Q: What does HSEsol give for In3Ga2Al3P3N5 (Cm)?
A: The calculated band gap is 0.00 eV.

Task: estimate the PBE+D3(BJ) result for Cu₂SeTe (Pmm2).
Answer: length of lattice vector a 3.047 Å, cell length b 3.949 Å, lattice parameter c 6.432 Å, ρ 7.158 g cm⁻³, mean nearest-neighbor separation 2.482 Å and average layer-to-layer distance 6.432 Å

Task: estimate the DFT-PBE result for TaRu (R3̄m) (remark: doubtful: it includes the strain energy of another functional's geometry).
Answer: E_form 0.01 eV/atom

Q: What does DFT-PBE give for MgZnSnO₄ (Imma)?
A: The CBM effective mass is 0.21 m₀.

Q: What does DFT-PBE give for aluminum replacing magnesium (next to 1 S and 3 Se) in Mg₃SSeTe (P3m1) (1 out of 12) (remark: doubtful)?
A: The total spin magnetic moment of the cell is 0.002 μ_B and the maximum site-projected spin moment is 0.000 μ_B.

Q: What does B3LYP give for Cu₃VSe₃S (R3m) (remark: doubtful: the run may have ended in a false, metastable or unconverged electronic or spin state)?
A: The calculated band gap is 2.11 eV.

Q: What does PET-OMat-S (machine-learned potential) give for the (001) facet of fcc Ni (10.6-Å-thick slab)?
A: The surface energy per unit area is 2.44 J/m2.
Experiment gives Ni (Fm-3m) a mean surface energy of 2.28 J/m².

Task: estimate the rev-vdW-DF2 result for a freestanding sheet of Mn₂SeTe (P4mm) (layer count 3).
Answer: mean nearest-neighbor separation 2.423 Å, thickness between the outermost atoms 15.54 Å and average layer-to-layer distance 6.102 Å

Task: estimate the PET-OMAD-S+D3(BJ) (machine-learned potential) result for the (101̄0) facet of wurtzite InAs (7.4-Å-thick slab).
Answer: surface energy per unit area 0.70 J/m2
Experimentally, InAs (F-43m) has a surface energy of 0.43 J/m² (single crystal, (110) face, indentation).

Q: What does DFT (r2SCAN) give for the (110) facet of SrHf₅ (P2/m) (8.3-Å-thick slab)?
A: The surface energy per unit area is 1.23 J/m2.

Q: What does DFT-PBE give for InGaAl5PAs6 (Cm)?
A: The E_form is -0.44 eV/atom.

Task: estimate the HSE06@PBE result for sulfur replacing selenium in Cd₃ZnSe₄ (P4̄3m) (1 out of 16).
Answer: calculated largest eigenvalue gap in the neighborhood of the Fermi level 1.588 eV and calculated highest occupied to lowest unoccupied eigenvalue gap 1.588 eV

Task: estimate the r2SCAN+SOC result for the (100) facet of SnGe (Fmmm) (8.2-Å-thick slab) (remark: doubtful: it includes the strain energy of another functional's geometry).
Answer: surface energy per unit area 0.51 J/m2

Q: What does DFT (LDA) give for Co₉Pd₅ (P3m1) (remark: doubtful: it includes the strain energy of another functional's geometry)?
A: The E_form is 0.12 eV/atom.

Task: estimate the SevenNet-0+D3(BJ) (machine-learned potential) result for GeAsSe (Pnna) (remark: doubtful: it relaxed to a cell whose proportions differ from the given one's by over 8%).
Answer: volume per atom 24.9 Å³/atom
Experimentally, GeAsSe (Pnna) has a volume of 24.94 Å³/atom (diffraction).

Q: What does r2SCAN+D3(BJ) give for Ga₂Al₄P₃Sb₃ (Pm)?
A: The VRH shear modulus G is 40.96 GPa, the modulus of elasticity (Hill average) is 102.9 GPa, the maximum zone-centre vibrational frequency of the computational cell is 427.1 cm^-1, the ν (Hill average) is 0.256, the Vickers hardness H_V from an empirical formula is 6.186 GPa and the aggregate compressional wave velocity V_P is 5.571 km/s.

Task: estimate the PET-MAD-S 1.6 (machine-learned potential) result for GaAlS3 (Cm) (remark: without LO-TO splitting).
Answer: highest phonon wavenumber at q = 0 (without LO–TO splitting) 484 cm^-1

Task: estimate the DFT-PBEsol result for the (010) facet of monoclinic CoGe (9.3-Å-thick slab).
Answer: calculated band gap 0.00 eV
Experimentally, bulk CoGe (P213) has a band gap of 0 eV (metallic, no gap).

Task: estimate the DFT-PBEsol result for the (100) facet of In₅PAs₄ (I4̄) (19.1-Å-thick slab).
Answer: calculated direct gap E_g,dir 0.563 eV

Task: estimate the PET-MAD-S 1.6 (machine-learned potential) result for neutral tellurium on the bismuth site in CuBiOTe (P4/nmm) (vs. pure elements, 32 atoms/cell).
Answer: formation energy 2.32 eV

Q: What does DFT-PBE give for Ru2Ni2SiGe (P3m1)?
A: The length of lattice vector a is 4.108 Å, the lattice parameter c is 5.167 Å, the ρ is 9.242 g cm⁻³, the mean nearest-neighbor separation is 2.446 Å and the minimum interatomic distance is 2.417 Å.

Q: What does DFT (r2SCAN) give for the (111) facet of cubic BaF₂ (Fm3̄m) (18.0-Å-thick slab)?
A: The ionization potential is 7.60 eV.

Task: estimate the DFT (r2SCAN) result for BiSbTe3 (C2/m).
Answer: mean bond length at the Sb site for 6-fold coordination 3.222 Å

Q: What does HSE06@PBE give for the (001) facet of GeSiO₄ (P2₁/c) (7.0-Å-thick slab)?
A: The conduction band minimum below the vacuum level is 3.69 eV.

Q: What does r2SCAN+D3(BJ) give for Ga₄Se₃S (Cm)?
A: The mean bond length at the Se site for 3-fold coordination is 2.447 Å.

Q: What does DFT-PBE give for the (010) facet of M'-LuTaO₄ (P2/c) (10.8-Å-thick slab) (remark: doubtful: it includes the strain energy of another functional's geometry)?
A: The surface energy per unit area is 0.55 J/m2.

Q: What does DFT-PBEsol give for a neutral missing carbon atom in TaNbC₂ (R3̄m) (vs. pure elements, 28 atoms/cell) (remark: doubtful: it includes the strain energy of another functional's geometry)?
A: The formation energy is 0.42 eV.

Q: What does HSE06@PBE give for Si substituting for B in AlBN2 (Pmc21) (1 in 8)?
A: The calculated largest eigenvalue gap in the neighborhood of the Fermi level is 2.702 eV, the calculated highest occupied to lowest unoccupied eigenvalue gap is 1.593 eV, the total spin magnetic moment of the cell is 1 μ_B and the maximum site-projected spin moment is 0.101 μ_B.

Task: estimate the PET-OMat-S (machine-learned potential) result for the (101̄0) facet of NiAs-type MgTe (18.3-Å-thick slab).
Answer: surface energy per unit area 0.39 J/m2

Task: estimate the DFT (r2SCAN) result for L11 CuNi.
Answer: average v_F 3.703 10⁵ m/s

Task: estimate the DFT-PBEsol result for KNa4Ba (P-6m2).
Answer: DOS near E_F (about ±0.4 eV) 0.756 states/eV per atom

Task: estimate the DFT-PBEsol result for 21R-SiC (R3m).
Answer: length of lattice vector a 3.079 Å and lattice parameter c 52.86 Å
In experiments on SiC (R3m), a = 3.08, c = 52.89 Å (21R).